Computed values

Na6AsPO8 (space group #195), at 2.5 GPa
functional: PBE
volume per atom: 13.5 Å3/atom

cubic perovskite CaSnO3
functional: PBEsol
volume per atom: 13.0 Å3/atom
measured: volume = 10.97 Å³/atom (diffraction)

TiNi2Al (space group #225)
functional: PBE
volume per atom: 12.8 Å3/atom

ordered Hf0.5Ti0.5O2 (space group #59)
functional: PBEsol
volume per atom: 10.2 Å3/atom

PbZn4Se5 (space group #139), at 2 GPa
functional: PBEsol
volume per atom: 20.1 Å3/atom

GaAlAsSb (space group P3m1), -0.5% uniaxial strain along [1-100]
functional: r2SCAN
volume per atom: 25.8 Å3/atom

ordered Sn0.5Ge0.5Sb2Te4 (space group #12), (100) plane strained biaxially by +1%
functional: rev-vdW-DF2
volume per atom: 32.1 Å3/atom

MnFeCoNi (space group #65), at 1.5 GPa
functional: MACE-MPA-0 (machine-learned potential)
remark: doubtful: it relaxed to a cell whose proportions differ from the given one's by over 8%
volume per atom: 11.4 Å3/atom

vacancy-ordered double perovskite Cs2TeCl6, -0.5% [110] uniaxial strain
functional: LDA
volume per atom: 28.6 Å3/atom
measured: unstrained Cs2TeCl6 (Fm-3m): volume = 31.69 Å³/atom (diffraction)

HfTaNb2N4 (space group C2/m)
functional: PET-OMat-S (machine-learned potential)
volume per atom: 11.2 Å3/atom

Be2TaVC2 (space group #187)
functional: MACE-MPA-0 (machine-learned potential)
volume per atom: 8.5 Å3/atom

CdZn2Se3 (space group #156)
functional: PBE
volume per atom: 25.5 Å3/atom

ZrGeSiO6 (space group #3)
functional: PBE
volume per atom: 18.6 Å3/atom

CuInCl4 (space group #166)
functional: PET-OMat-S+D3(BJ) (machine-learned potential)
volume per atom: 22.8 Å3/atom

Zn2Ga2O5 (space group #194)
functional: SevenNet-l3i5 (machine-learned potential)
volume per atom: 11.4 Å3/atom

α-LiAlO2 (space group #166), -1% [0001] uniaxial strain
functional: rigid-ion Morse (force field)
volume per atom: 7.9 Å3/atom
measured: unstrained LiAlO2 (P41212): volume = 10.52 Å³/atom (diffraction)

ordered Si0.5Sn0.5 (space group #166)
functional: r2SCAN
volume per atom: 27.1 Å3/atom

Ta2O5 (space group #59)
functional: LDA
volume per atom: 13.6 Å3/atom
measured: Ta2O5 (Pmmm): volume = 12.73 Å³/atom (diffraction)

SnAl2 (space group #58)
functional: PET-OMAD-S (machine-learned potential)
remark: doubtful: it relaxed to a cell whose proportions differ from the given one's by over 8%
volume per atom: 23.2 Å3/atom

InH2F (space group #123), -0.75% [001] uniaxial strain
functional: r2SCAN
volume per atom: 15.0 Å3/atom

Sr2TiIrS6 (space group #87)
functional: PBE
volume per atom: 20.9 Å3/atom

MgVHg6 (space group #187)
functional: PET-OMat-S (machine-learned potential)
remark: doubtful: it relaxed to a cell whose proportions differ from the given one's by over 8%
volume per atom: 22.1 Å3/atom

CaLu2ZrCu4 (space group #166), +0.75% [0001] uniaxial strain
functional: MACE-MPA-0 (machine-learned potential)
volume per atom: 19.8 Å3/atom

C15 TaV2 (space group Fd-3m)
functional: r2SCAN
volume per atom: 14.9 Å3/atom
measured: volume = 15.29 Å³/atom (diffraction)